Formula & Space group & System & lab value & Method & Result \\
\hline
CdSn4Te5 & I4/mmm & - & - & r2SCAN meta-GGA & lattice constant a 4.472 Å; lattice constant c 31.43 Å; density 6.474 g/cm³; mean distance to the nearest neighbour 3.104 Å \\
Ge₅Si₃ & No. 215 & - & - & r2SCAN meta-GGA & lattice constant a 5.576 Å; density 4.286 g/cm³; mean distance to the nearest neighbour 2.410 Å \\
Ca₂SSe & No. 166 & - & - & r2SCAN meta-GGA & lattice constant a 4.110 Å; lattice constant c 20.16 Å; density 3.229 g/cm³; mean distance to the nearest neighbour 2.891 Å; mean distance from S to its 6 nearest neighbours 2.874 Å \\
Cd₃MgSeTe₃ & No. 25 & ε_[010] = -1%, uniaxial & - & r2SCAN meta-GGA & lattice constant a 4.505 Å; lattice constant b 4.557 Å; lattice constant c 12.82 Å; density 5.195 g/cm³; mean distance to the nearest neighbour 2.749 Å; shortest distance from Cd to its first shell of neighbours 2.702 Å \\
Cu₂O₂Se₂Sr₂Zn & No. 139 & - & a = 4.056, c = 18.273 Å (tetragonal Sr2Mn3Sb2O2 type, 100 K, single crystal X-ray diffraction) & r2SCAN meta-GGA & lattice constant a 4.051 Å; lattice constant c 18.44 Å; density 6.122 g/cm³; mean distance to the nearest neighbour 2.366 Å \\
Co₂CsP₂ & No. 139 & ε_[001] = +1.6%, uniaxial & - & r2SCAN meta-GGA & lattice constant a 3.661 Å; lattice constant c 14.83 Å; density 5.227 g/cm³; mean distance to the nearest neighbour 2.469 Å; shortest distance from P to its first shell of neighbours 2.183 Å; longest distance from P to its first shell of neighbours 2.183 Å \\
CsF₄KO₂W & No. 8 & +1.5% (001) biaxial strain & - & r2SCAN meta-GGA & lattice constant a 11.09 Å; lattice constant b 6.054 Å; lattice constant c 4.945 Å; density 4.644 g/cm³; mean distance to the nearest neighbour 2.103 Å; shortest distance from O to its first shell of neighbours 1.789 Å \\
CaOSZn & No. 186 & ε_[11-20] = -0.75%, uniaxial & unstrained CaOSZn (hexagonal, P63mc): a = 3.755 Å, density = 3.66 g/cm³ (calculated from lattice parameters) & r2SCAN meta-GGA & lattice constant a 3.749 Å; lattice constant c 11.36 Å; density 3.704 g/cm³; mean distance to the nearest neighbour 2.104 Å; shortest distance from O to its first shell of neighbours 1.897 Å; longest distance from O to its first shell of neighbours 1.897 Å \\
MoS₅Se₃W₃ & No. 156 & ε_[11-20] = +0.8%, uniaxial & - & r2SCAN+D3(BJ) & lattice constant a 3.218 Å; lattice constant c 25.27 Å; density 7.620 g/cm³; mean distance to the nearest neighbour 2.434 Å; shortest distance from Mo to its first shell of neighbours 2.409 Å; longest distance from Mo to its first shell of neighbours 2.417 Å \\
CuAu-ordered CuInS₂ & No. 115 & +3% (110) biaxial strain & unstrained CuInS2 (chalcopyrite, I-42d): density = 4.75 g/cm³; unstrained CuInS2 (P-4m2): a = 3.932, c = 5.498 Å (single crystal, single-crystal X-ray diffraction) & HSE06 hybrid DFT & lattice constant a 3.933 Å; lattice constant c 5.689 Å; density 4.587 g/cm³; mean distance to the nearest neighbour 2.397 Å; shortest distance from In to its first shell of neighbours 2.491 Å; longest distance from In to its first shell of neighbours 2.491 Å \\
Ga2SSe2 & Imm2 & +1% biaxial strain in the (001) plane & - & r2SCAN meta-GGA & lattice constant a 3.872 Å; lattice constant b 11.51 Å; lattice constant c 5.503 Å; density 4.462 g/cm³; mean distance to the nearest neighbour 2.307 Å; shortest distance from S to its first shell of neighbours 2.216 Å \\
Co₂LaSi₂Zr & No. 164 & -3% (0001) biaxial strain & - & r2SCAN meta-GGA & lattice constant a 4.024 Å; lattice constant c 7.348 Å; density 6.514 g/cm³; mean distance to the nearest neighbour 2.526 Å; longest distance from Zr to its first shell of neighbours 2.786 Å; strain normal to the (0001) plane 3.195 % \\